Simulation summary

We ran SevenNet-l3i5 (machine-learned potential) on TiSiC2 (P63mc, #186) and found that its bulk modulus is 165 GPa.
We ran DFT (PBE) on CaPbTi2O6 (Imm2) and found that its energy of formation is -2.7 eV/atom.
We ran PBE0 on LaScO3 (P63/mmc, #194) and found that its computed smallest direct gap is 5.787 eV. As measured, LaScO3 (Pnma) has a band gap of 6.0 eV (onset of optical conductivity).
When sulvanite Cu3NbS4 (uniaxial strain ∥ [001]: +1%) is calculated with DFT (r2SCAN), the lowest optical phonon at the zone centre (negative if imaginary) is 75.98 cm⁻¹.
We ran PET-OMat-S (machine-learned potential) on Ni7Sn4 (P-6m2, #187) and found that its elastic constant C44 is 32.23 GPa.
We ran DFT (r2SCAN) on body-centered tetragonal Sn (I4/mmm, #139) (uniaxial strain ∥ [100]: -1.2%) and found that its volume is 27 Å³/atom. In experiments on unstrained Sn (I4/mmm), the volume is 29.51 Å³/atom (diffraction).
We ran DFT (PBEsol) on MnFePdNi (Pmmm) and found that its volume is 12 Å³/atom.
When GeSi4C (P3m1, #156) is calculated with DFT (r2SCAN), the lattice constant a is 3.656 Å, the lattice constant c is 9.017 Å, the density is 3.134 g/cm³ and the mean distance to the nearest neighbour is 2.141 Å.
We ran DFT (PBEsol) on CaZn2P2 (P-3m1, #164) ((10-10) in-plane biaxial strain of -3%) and found that its energy relative to the unstrained cell is 18.83 meV/atom and its mean in-plane stress, positive in tension is -5.432 GPa.
When a two-dimensional structure of HfSeTe (+6% equibiaxial in-plane strain) is calculated with PET-OMat-S (machine-learned potential), the lowest optical phonon at the zone centre (negative if imaginary) is 55.09 cm⁻¹.
When ordered W0.5Mo0.5Si2 (P2, #3) ((001) in-plane biaxial strain of +3%) is calculated with hybrid DFT (HSE06), the computed band gap is 0.4 eV.
When InH2F (P4/mmm, #123) (uniaxial strain ∥ [001]: +0.75%) is calculated with PET-OMat-S (machine-learned potential), the energy relative to the unstrained cell is 0.590 meV/atom and the uniaxial stress, positive in tension is 1.574 GPa.
When Zn2BiBr (R3m, #160) is calculated with PBE+D3(BJ), the density is 5.722 g/cm³, the mean distance to the nearest neighbour is 2.677 Å, the lattice constant a is 4.541 Å and the mean distance from the Bi site to its 4 nearest neighbours is 2.633 Å.
When ordered Sn0.5Ge0.25Si0.25 (P-4m2, #115) ((001) in-plane biaxial strain of -0.5%) is calculated with DFT (PBEsol), the lattice constant a is 4.263 Å, the lattice constant c is 6.071 Å, the density is 5.089 g/cm³, the mean distance to the nearest neighbour is 2.609 Å, the shortest distance from Si to its first shell of neighbours is 2.601 Å and the longest distance from Si to its first shell of neighbours is 2.601 Å.
When CrN (I4/mmm, #139) ((100) in-plane biaxial strain of +2.4%, no out-of-plane cell relaxation) is calculated with DFT (PBEsol) (remark: doubtful), the density of states within about 0.4 eV of the Fermi level is 0.615 states/eV per atom.
We ran DFT-LDA on a two-dimensional structure of WSnS4 (remark: doubtful: it includes the strain energy of another functional's geometry) and found that its energy of formation is -0.4 eV/atom.